Simulation summary

At the GGA-PBE level, ordered In₀.₈₇₅Ga₀.₁₂₅As₀.₁₂₅Sb₀.₈₇₅ (No. 160) shows a lattice constant a of 4.625 Å, a lattice constant c of 90.46 Å, a density of 5.353 g/cm³, a mean distance to the nearest neighbour of 2.803 Å, a shortest distance from Ga to its first shell of neighbours of 2.706 Å and a longest distance from Ga to its first shell of neighbours of 2.781 Å. At the GGA-PBE level, Zr9Co7In14 (Fm-3m) shows a lattice constant a of 13.36 Å. According to r²SCAN, CuIn (Imma) has a lattice constant a of 2.929 Å, a lattice constant b of 4.390 Å, a lattice constant c of 11.01 Å, a density of 8.368 g/cm³, a mean distance to the nearest neighbour of 2.614 Å and a shortest distance from Cu to another atom of 2.531 Å. At the GGA-PBE level, Tb₈MnTl₃ (No. 186) shows a lattice constant a of 10.45 Å and a lattice constant c of 7.107 Å. At the GGA-PBEsol level, TaSi₅Ge₆ (No. 115) (at a pressure of 2 GPa) shows a lattice constant a of 3.873 Å, a lattice constant c of 17.04 Å, a density of 4.918 g/cm³, a mean distance to the nearest neighbour of 2.390 Å, a shortest distance from Ge to its first shell of neighbours of 2.375 Å and a longest distance from Ge to its first shell of neighbours of 2.522 Å. According to r²SCAN, Ti₅Ga₄ (No. 193) (+2% uniaxial deformation along [0001]) has a lattice constant a of 7.797 Å, a lattice constant c of 5.507 Å, a density of 5.936 g/cm³, a mean distance to the nearest neighbour of 2.647 Å, a shortest distance from Ga to its first shell of neighbours of 2.606 Å and a longest distance from Ga to its first shell of neighbours of 2.852 Å. Experiment gives unstrained Ti5Ga4 (Ti5Ga4 type, P63/mcm) a = 7.861, c = 5.452 Å. According to GGA-PBEsol, Nb₂O₅ (No. 59) (+1% uniaxial deformation along [001]) has a lattice constant a of 3.816 Å, a lattice constant b of 12.86 Å, a lattice constant c of 3.992 Å, a density of 4.506 g/cm³, a mean distance to the nearest neighbour of 1.856 Å and a shortest distance from Nb to its first shell of neighbours of 1.779 Å. Experiment gives unstrained Nb2O5 (phase not stated) a density of 4.47 g/cm³. At the GGA-PBEsol level, BAlN₂ (No. 5) shows a lattice constant a of 8.361 Å, a lattice constant b of 4.867 Å, a lattice constant c of 5.938 Å, a density of 3.065 g/cm³, a mean distance to the nearest neighbour of 1.557 Å and a β of the conventional cell of 117.7 °. According to rev-vdW-DF2, SbBN₂ (No. 164) (+1.5% uniaxial deformation along [0001]) has a lattice constant a of 2.861 Å, a lattice constant c of 16.08 Å, a density of 4.678 g/cm³, a mean distance to the nearest neighbour of 1.843 Å, a shortest distance from B to its first shell of neighbours of 1.652 Å and a longest distance from B to its first shell of neighbours of 1.652 Å. According to GGA-PBE, ScB2N3 (Cm) has a lattice constant a of 10.82 Å, a lattice constant b of 2.689 Å, a lattice constant c of 7.472 Å, a density of 3.411 g/cm³, a mean distance to the nearest neighbour of 1.586 Å and a β of the conventional cell of 103.4 °. At the GGA-PBEsol level, WMoNi2 (Pmm2) (-0.8% biaxial strain in the (100) plane) shows a lattice constant a of 2.636 Å, a lattice constant b of 4.210 Å, a lattice constant c of 4.578 Å, a density of 12.98 g/cm³, a mean distance to the nearest neighbour of 2.566 Å and a shortest distance from W to its first shell of neighbours of 2.578 Å. At the GGA-PBEsol level, WRuIr₂ (No. 25) shows a lattice constant a of 2.736 Å, a lattice constant b of 4.349 Å, a lattice constant c of 4.763 Å, a density of 19.61 g/cm³, a mean distance to the nearest neighbour of 2.683 Å and a shortest distance from Ir to its first shell of neighbours of 2.674 Å. According to GGA-PBE, ordered InAs₀.₅P₀.₅ (No. 115) (-1% uniaxial deformation along [001]) has a lattice constant a of 4.309 Å, a lattice constant c of 6.016 Å, a density of 4.987 g/cm³, a mean distance to the nearest neighbour of 2.613 Å, a shortest distance from P to its first shell of neighbours of 2.598 Å and a longest distance from P to its first shell of neighbours of 2.598 Å. According to PBE+D3(BJ), PbZrO₂Br₂ (No. 99) has a lattice constant a of 3.761 Å, a lattice constant c of 8.680 Å, a density of 6.630 g/cm³ and a mean distance to the nearest neighbour of 2.505 Å. According to PBE+D3(BJ), 1T-SnSSe (at a pressure of 1.5 GPa) has a lattice constant a of 3.733 Å, a lattice constant c of 5.719 Å, a density of 5.526 g/cm³, a mean distance to the nearest neighbour of 2.633 Å, a shortest distance from Sn to its first shell of neighbours of 2.605 Å and a longest distance from Sn to its first shell of neighbours of 2.689 Å. According to GGA-PBE, SnGe5 (C2/m) (+0.5% biaxial strain in the (001) plane) has a lattice constant a of 13.93 Å, a lattice constant b of 4.206 Å, a lattice constant c of 11.79 Å, a density of 5.126 g/cm³, a mean distance to the nearest neighbour of 2.524 Å and a shortest distance from Sn to its first shell of neighbours of 2.650 Å. According to GGA-PBEsol, LiNbO3-type ZnTiO₃ (No. 161) has a lattice constant a of 5.078 Å, a lattice constant c of 13.73 Å, a density of 5.239 g/cm³ and a mean distance to the nearest neighbour of 1.892 Å. As measured, it has a = 5.095, c = 13.718 Å (powder X-ray diffraction). As measured, ZnTiO3 (R-3) has a density of 5.16 g/cm³. At the GGA-PBEsol level, KGdO₂ (No. 166) shows a lattice constant a of 3.497 Å, a lattice constant c of 18.50 Å, a density of 5.807 g/cm³ and a mean distance to the nearest neighbour of 2.444 Å. In the lab, it shows a = 3.51, c = 18.62 Å (α-NaFeO2 type, X-ray powder diffraction) and a density of 5.73 g/cm³ (α-NaFeO2 type, X-ray density). According to GGA-PBEsol, Zr₂Ni (No. 140) (at a pressure of 3 GPa) has a lattice constant a of 6.381 Å, a lattice constant c of 5.100 Å, a density of 7.713 g/cm³, a mean distance to the nearest neighbour of 2.656 Å, a shortest distance from Ni to its first shell of neighbours of 2.550 Å and a longest distance from Ni to its first shell of neighbours of 2.709 Å. In the lab, Zr2Ni (I4/mcm) at ambient pressure shows a density of 7.234 g/cm³ (single crystal, 293 K). In the lab, Zr2Ni (I4/mcm) at ambient pressure shows a = 6.509, c = 5.259 Å (303 K, powder XRD). According to PBE+D3(BJ), NbWMo₂S₈ (No. 156) has a lattice constant a of 3.187 Å, a lattice constant c of 24.01 Å, a density of 5.702 g/cm³, a mean distance to the nearest neighbour of 2.417 Å, a shortest distance from W to its first shell of neighbours of 2.413 Å and a longest distance from W to its first shell of neighbours of 2.413 Å. At the GGA-PBEsol level, PtPd₂NiSi₄ (No. 6) shows a lattice constant a of 5.448 Å, a lattice constant b of 3.487 Å, a lattice constant c of 5.888 Å, a density of 8.595 g/cm³, a mean distance to the nearest neighbour of 2.373 Å and a β of the conventional cell of 90.25 °. At the GGA-PBEsol level, Co₃Pd (No. 166) (under biaxial strain of -3% in the (0001) plane) shows a lattice constant a of 2.480 Å, a lattice constant c of 25.11 Å, a density of 10.55 g/cm³, a mean distance to the nearest neighbour of 2.443 Å, a shortest distance from Pd to its first shell of neighbours of 2.480 Å and a longest distance from Pd to its first shell of neighbours of 2.642 Å. At the LDA level, Sr₂HfNbO₆ (No. 123) (+0.75% uniaxial deformation along [110]) shows a lattice constant a of 5.712 Å, a lattice constant c of 4.020 Å, a density of 6.870 g/cm³, a mean distance to the nearest neighbour of 2.169 Å, a shortest distance from Sr to its first shell of neighbours of 2.843 Å and a longest distance from Sr to its first shell of neighbours of 2.856 Å. According to PBE+U, Ag₃VO₃ (No. 217) has a lattice constant a of 10.57 Å.